{"compound": "Li2TaNbO6", "space_group": "R3", "system": "+1% biaxial strain in the (0001) plane", "method": "PBE", "elastic strain energy [meV atom⁻¹]": 1.910, "mean in-plane normal stress in the tension-positive convention [GPa]": 3.014}
{"compound": "willemite-II Si3N4", "system": "-1.5% biaxial strain in the (111) plane", "measured": "unstrained Si3N4 (P63/m): volume = 10.40 Å³/atom (295 K, diffraction)", "method": "SevenNet-0 (machine-learned potential)", "cell volume per atom [A^3/atom]": 9.5}
{"compound": "TiSi2O6", "space_group": "C222, orthorhombic", "system": "P2 order with 33% unlike pairs", "method": "LDA", "ΔE_f [eV/atom]": -3.15}
{"compound": "Co3Pt2Pd", "space_group": "P4/mmm", "system": "+1.6% uniaxial strain along [110]", "method": "PBE", "computed band gap E_g [eV]": 0.00}
{"compound": "Ag3Ni2Sr", "space_group": "P6/mmm, hexagonal", "system": "+1% biaxial strain in the (0001) plane", "method": "PBEsol", "strain perpendicular to the (0001) plane [%]": -0.793}
{"compound": "MnBaSb2", "space_group": "I4/mmm, tetragonal", "system": "+1% biaxial strain in the (001) plane, other dimensions held", "measured": "MnBaSb2 (I4/mmm): ordered moment = 3.95 μB (for Mn, at 4 K, by neutron diffraction, on a single crystal)", "method": "HSE06", "highest spin moment of any atom [μ_B]": 4.338}
{"compound": "Al2KRbF8", "space_group": "Cmmm, orthorhombic", "method": "PBEsol", "a-axis lattice constant [angstrom]": 7.213, "cell parameter along the b axis [angstrom]": 7.214, "cell length c [angstrom]": 6.247, "ρ [g/cc]": 3.377, "mean nearest-neighbor separation [angstrom]": 1.986}
{"compound": "CsCl-type AlCo", "system": "at 12 GPa", "method": "r2SCAN", "electronic DOS in a window of about ±0.2 eV centered on the Fermi energy [states/eV per atom]": 0.310, "⟨v_F⟩ [10⁵ m/s]": 3.149}
{"compound": "wurtzite GaN", "space_group": "P63mc", "method": "PBEsol", "lowest ω_opt(Γ) (< 0 if imaginary) [1/cm]": 136.6}
{"compound": "L10 FeNi", "measured": "Fe0.5Ni0.5 (alloy, Fm-3m): ordered moment = 2.6 μB (for Fe, neutron diffraction and magnetometry)", "method": "PBEsol", "C12 [GPa]": 49.59, "C13 [GPa]": 163.0, "C33 [GPa]": 334.7, "C44 [GPa]": 142.8, "highest spin moment of any atom [μ_B]": 2.563, "Poisson's ratio from the Hill-averaged bulk and shear moduli": 0.285}
{"compound": "ordered CrSe0.25Te0.75", "space_group": "P4mm, tetragonal", "method": "LAK", "remark": "not the ground state", "total magnetic moment per atom [μ_B/atom]": 0.14}
{"compound": "ordered CaTe0.75Se0.25", "space_group": "Pm-3m, cubic", "method": "LDA", "computed minimum direct energy gap [eV]": 1.469}
{"compound": "Mo2CoS4", "space_group": "C2/m", "system": "-2.25% biaxial strain in the (010) plane, other dimensions held", "method": "GFN1-xTB (tight binding)", "electronic DOS in a window of about ±0.2 eV centered on the Fermi energy [states/eV per atom]": 0.705, "elastic strain energy [meV atom⁻¹]": 13.63, "mean in-plane normal stress in the tension-positive convention [GPa]": -6.529}
{"compound": "ZnLiP", "space_group": "F-43m, cubic", "system": "+1% uniaxial strain along [001]", "method": "PBEsol", "computed minimum direct energy gap [eV]": 1.615}
{"compound": "Al2InSc3N6", "space_group": "Cm, monoclinic", "system": "-0.75% biaxial strain in the (001) plane", "method": "PBEsol", "a-axis lattice constant [angstrom]": 15.83, "cell parameter along the b axis [angstrom]": 3.077, "cell length c [angstrom]": 5.400, "ρ [g/cc]": 5.189, "mean nearest-neighbor separation [angstrom]": 2.129, "minimum first-shell distance around In [angstrom]": 2.202}
{"compound": "CuAuGa2Se4", "space_group": "I-4", "method": "SevenNet-l3i5 (machine-learned potential)", "ΔE_f [eV/atom]": -0.39}
{"compound": "Pb3Se2Te", "space_group": "C2/c, monoclinic", "method": "GFN1-xTB (tight binding)", "cell volume per atom [A^3/atom]": 27.2}
{"compound": "ordered PbS0.75Se0.25", "space_group": "Pmmm, orthorhombic", "system": "-1.2% biaxial strain in the (001) plane", "method": "r2SCAN", "a-axis lattice constant [angstrom]": 4.211, "cell parameter along the b axis [angstrom]": 5.956, "cell length c [angstrom]": 8.604, "ρ [g/cc]": 7.726, "mean nearest-neighbor separation [angstrom]": 2.973, "minimum first-shell distance around S [angstrom]": 2.964}
{"compound": "SnSiO4", "space_group": "P-421m", "system": "+1.5% biaxial strain in the (001) plane", "method": "HSE06@PBE", "computed minimum direct energy gap [eV]": 3.480}
{"compound": "FeGe2", "space_group": "Fmmm", "system": "+2% biaxial strain in the (110) plane", "measured": "unstrained FeGe2 (I4/mcm): ordered moment = 1.2 μB (for Fe)", "method": "rSCAN", "remark": "doubtful: the run may have ended in a false, metastable or unconverged electronic or spin state", "electronic DOS in a window of about ±0.4 eV centered on the Fermi energy [states/eV per atom]": 0.336, "highest spin moment of any atom [μ_B]": 1.960}
{"compound": "epsilon-FeSi-type NiSi", "system": "+3% uniaxial strain along [110], other dimensions held", "method": "LDA (VWN)", "electronic DOS in a window of about ±0.2 eV centered on the Fermi energy [states/eV per atom]": 0.360}
{"compound": "hexagonal In2ZnS4", "space_group": "P6_3mc, hexagonal", "method": "PBE+D3(BJ)", "remark": "without LO-TO splitting", "highest Γ-point phonon frequency [1/cm]": 370}
{"compound": "HfNbAlC", "space_group": "P-3m1", "method": "PET-MAD-S 1.6 (machine-learned potential)", "cell volume per atom [A^3/atom]": 15.4}
{"compound": "HfSi5C6", "space_group": "P3m1, trigonal", "method": "r2SCAN", "computed band gap E_g [eV]": 1.25}